DFT results

1. WO3 (P4/nmm), -1% biaxial strain parallel to (001): SevenNet-0 (machine-learned potential) lowest optical-branch frequency at the BZ center (negative for an imaginary mode) -92.80 cm⁻¹
2. HfTi2NbN4 (Pmm2): PBEsol computed band gap 0.00 eV
3. BaIn2P2 (P6_3/mmc): RPBE formation energy per atom -0.63 eV atom⁻¹
4. Fe2CoNi (Pmmm), (001)-plane biaxial strain: +2%, cell clamped out of plane: LDA mean nearest-neighbour distance 2.394 Å, shortest Fe–neighbor distance in the first coordination shell 2.371 Å, longest Fe–X distance (X = first-shell neighbor) 2.470 Å
5. RbNa7Co2O6 (C2/m): PBE+U V/N 16.3 Å³ per atom [expt.: volume = 15.90 Å³/atom (diffraction)]
6. Zr4S5SeTe2 (P3m1), at 2 GPa: LDA electronic DOS in a window of about ±0.4 eV centered on the Fermi energy 0.507 states/eV per atom
7. fluorite-type PtGa2 (Fm-3m), on the lattice of AuGa2: WC electronic DOS in a window of about ±0.2 eV centered on the Fermi energy 0.463 states/eV per atom, mean magnitude of the group velocity on the Fermi surface 8.853 10⁵ m/s
8. Sc3NSe3 (P-62m), under uniaxial strain of +1.5% in the [11-20] direction: LDA computed band gap 0.00 eV
9. GaAl2As3 (Imm2): optB88-vdW conduction-band effective mass 0.09 m₀
10. fluorite-type NiSi2, +1.5% biaxial strain parallel to (001): PBEsol (remark: without LO-TO splitting) highest-frequency Γ mode without LO–TO splitting 353 cm⁻¹
11. hexagonal antiperovskite Ba3NBi: PBE V/N 35.5 Å³ per atom
12. CoCu (R-3m), under uniaxial strain of -1.5% in the [11-20] direction: PBE electronic DOS in a window of about ±0.2 eV centered on the Fermi energy 0.930 states/eV per atom, mean magnitude of the group velocity on the Fermi surface 3.530 10⁵ m/s, spin polarisation in the vicinity of the Fermi level -64.10 %, maximum site-projected spin moment 1.601 μB, strain-induced change in total energy 2.017 meV atom⁻¹, axial stress under uniaxial loading (tensile positive) -3.785 GPa
13. In6WO12 (R-3), +0.75% biaxial strain in the (0001) plane: MACE-MPA-0 (machine-learned potential) strain-induced change in total energy 1.005 meV atom⁻¹, average in-plane stress (σxx + σyy)/2 (tensile > 0) 1.648 GPa
14. CdHgTe2 (P-4m2): PET-OMat-S (machine-learned potential) GH 13.28 GPa, E_VRH 35.12 GPa, elastic tensor component C11 55.20 GPa, elastic tensor component C12 16.07 GPa, elastic tensor component C13 27.72 GPa, elastic tensor component C33 42.70 GPa
15. W3GePb5 (Fmm2): PBEsol computed band gap 0.00 eV
16. ScInN2 (R-3m), under uniaxial strain of -2.25% in the [0001] direction: PBEsol a 3.264 Å, cell length c 15.20 Å, D_calc 6.668 g cm⁻³, mean nearest-neighbour distance 2.253 Å, shortest N–neighbor distance in the first coordination shell 2.234 Å, longest N–X distance (X = first-shell neighbor) 2.310 Å
17. YGaP2 (P3m1), same cell size and shape as InGaP2: PW91 computed direct band gap 1.288 eV
18. AlInGa4As6 (Cm), +3.6% biaxial strain parallel to (001): PBEsol strain-induced change in total energy 26.26 meV atom⁻¹, average in-plane stress (σxx + σyy)/2 (tensile > 0) 4.644 GPa
19. MoAg (P2_1/m): PET-OMat-S (machine-learned potential) formation energy per atom 0.40 eV atom⁻¹
20. WMo3 (R-3m): PBE electronic DOS in a window of about ±0.2 eV centered on the Fermi energy 0.577 states/eV per atom, mean magnitude of the group velocity on the Fermi surface 7.491 10⁵ m/s
21. Ag3Ga3S2Se4, 2D sheet, same cell size and shape as In3Ga3S2Se4: PBEsol (remark: doubtful) work function Φ 4.99 eV
22. BaPbSn2O6 (P4/mmm): mBJ conduction-band effective mass 0.30 m₀
23. Ag2Hg (P6/mmm): PBE+D3(BJ) electronic DOS in a window of about ±0.2 eV centered on the Fermi energy 0.299 states/eV per atom, mean magnitude of the group velocity on the Fermi surface 12.40 10⁵ m/s
24. Lu3LaB (Pm-3m): MACE-MPA-0 (machine-learned potential) longitudinal wave velocity of the polycrystalline aggregate 3.172 km s⁻¹, transverse elastic wave velocity in the polycrystal 1.982 km s⁻¹, elastic Debye temperature θD 217.5 K